Simulation summary

derived from HSE06, and from an estimate of Ce³⁺'s light (PBEsol ΔSCF and a learned potential's force constants, scaled to measurement) predicts that TlCaI3 [Cmcm] has a band gap less the estimated energy of Ce³⁺'s emission of 0.99 eV.
derived from HSE06, and from an estimate of Ce³⁺'s light (PBEsol ΔSCF and a learned potential's force constants, scaled to measurement) predicts that Ca2P2S6 [P21/c] has a band gap less the estimated energy of Ce³⁺'s emission of 1.57 eV.